Computed values

* orthorhombic FeGaGe (space group No. 69): r²SCAN max. atomic moment 2.15 μB, magnetization 0.00 T, magnitude of the spin polarisation of the Fermi-level density of states 0.00 %, E(lowest non-FM order) − E(FM) -9 meV per magnetic atom
* monoclinic Zr₄VO₈ (space group No. 5): r2SCAN+U+rVV10 max. atomic moment 2.02 μB, magnetization 0.00 T, magnitude of the spin polarisation of the Fermi-level density of states 0.00 %, E(lowest non-FM order) − E(FM) -7 meV per magnetic atom
* hexagonal LiMn₆Ge₆ (space group No. 191): r²SCAN (remark: the magnetic order is undecided) max. atomic moment 2.53 μB, magnetization 0.90 T, magnitude of the spin polarisation of the Fermi-level density of states 31 %, E(lowest non-FM order) − E(FM) 1 meV per magnetic atom
* Lu2NiMnO6 (space group P21/c): r2SCAN+U+rVV10 max. atomic moment 2.69 μB, magnetization 0.56 T, E(lowest non-FM order) − E(FM) 8 meV per magnetic atom; vs measured: saturation moment per atom 0.52 μB (2.5 K, magnetometry)